ThCr2Si2-type Co2LaP2(101), 7.1 Å film by DFT (PBEsol) -> density of states within about 0.2 eV of the Fermi level 0.610 states/eV per atom, largest spin moment on one atom 0.000 μB
Cl2Li [P-1, #2], magnesium atom occupying a lithium lattice site (Mg_Li), 1 in 8 by evGW@r2SCAN -> theoretical gap between filled and empty levels 4.550 eV
NiTe(100) [I4/m, #87], 13.6 Å film by mBEEF (remark: doubtful: it includes the strain energy of another functional's geometry) -> surface energy 0.53 J/m²
ordered InTe0.4Se0.2S0.4(11-20) [R-3m, #166], 4.1 Å film by HSE06 hybrid DFT (remark: doubtful: it includes the strain energy of another functional's geometry) -> surface energy 0.08 J/m²
L12 TiAl3 [Pm-3m], Pb substituting for Ti, 25% Pb by r2SCAN+SOC -> density of states within about 0.4 eV of the Fermi level 0.446 states/eV per atom
Au8BaNi4 [I4/mmm, #139], neutral boron interstitial defect (B_i), 26-atom cell by HSE06 hybrid DFT -> density of states within about 0.4 eV of the Fermi level 0.364 states/eV per atom
MgO, palladium atom occupying a magnesium lattice site (Pd_Mg), 1 in 27 by PBE0-1/3 -> theoretical widest gap near the Fermi level 5.184 eV, theoretical gap between filled and empty levels 5.184 eV, net spin moment of the cell 2 μB, largest spin moment on one atom 1.405 μB; vs lab value: undoped MgO (Fm-3m): band gap = 7.8 eV
Ag2AlBiS4 [Pmn21, #31] by MACE-MPA-0 (machine-learned potential) -> formation energy -0.47 eV per atom
CaZnSn [F-43m], (110) surface, 11.7 Å film by sX-LDA (remark: doubtful: this k-mesh is coarse for a metal) -> work function 3.63 eV
BrH2ISr2 [P4mm, #99], selenium atom occupying an iodine lattice site (Se_I), 1 in 8 by DFT (PBEsol) -> net spin moment of the cell 1 μB, largest spin moment on one atom 0.476 μB
Mg2SeTe [P4/mmm] by HSEsol -> electron effective mass 0.24 electron masses
PtV3Zr2(10-10) [P63/mmc, #194], 4.4 Å film by DFT (PBEsol) -> density of states within about 0.2 eV of the Fermi level 1.645 states/eV per atom
DySI [Pmmn], sheet, 2 layers by rVV10 (remark: not the ground state; doubtful: the cells may be in different spin or electronic states, so their differences needn't come from the stated change) -> mean distance to the nearest neighbour 2.842 Å
Cd3ZnS3Te [P1], In substituting for Cd (site 2 of 6), 1 in 12 by DFT (PBEsol) -> substitution energy 0.86 eV
CaNi2P2O8 [R-3], neutral O vacancy (3-fold site), 52-atom cell, from the pure elements by DFT-LDA (remark: doubtful: it includes the strain energy of another functional's geometry) -> formation energy 4.21 eV
GeO8Zr3 [I-42m, #121], ruthenium atom occupying a germanium lattice site (Ru_Ge), 1 in 4 by HSE06 hybrid DFT -> substitution energy 3.75 eV
Al5Co2 [P63/mmc, #194], arsenic atom occupying a cobalt lattice site (As_Co) (12-fold site), 1 in 8 by HSEsol -> density of states within about 0.4 eV of the Fermi level 0.206 states/eV per atom
B4HfTi2 [Immm, #71], niobium atom occupying a titanium lattice site (Nb_Ti), 1 in 10 by DFT (PBEsol) -> density of states within about 0.4 eV of the Fermi level 0.330 states/eV per atom
SrAgIn2Sn [I4mm] by DFT (PBEsol) -> formation energy -0.40 eV per atom
BiScSe3 [P21/m, #11] by SevenNet-l3i5 (machine-learned potential) -> lowest optical phonon at the zone centre (negative if imaginary) 35.68 cm⁻¹
wurtzite InN [P63mc] by B3PW91 -> theoretical widest gap near the Fermi level 0.995 eV, theoretical gap between filled and empty levels 0.995 eV; vs lab value: band gap = 0.7 eV (photoluminescence)
FeMoRh14 [P4/mmm, #123], silver atom occupying a rhodium lattice site (Ag_Rh) (site 2 of 5), 1 in 28 by BEEF-vdW -> density of states within about 0.4 eV of the Fermi level 1.173 states/eV per atom, spin polarisation near the Fermi level 2.46 %, net spin moment of the cell 6.652 μB, largest spin moment on one atom 2.993 μB
Ge2N4Si [P21/m, #11] by HSE06@PBE -> theoretical band gap 4.44 eV
ZrTi2TaN4 [P2/m], Sb substituting for Ta, 1 in 4 by r2SCAN meta-GGA -> substitution energy 6.01 eV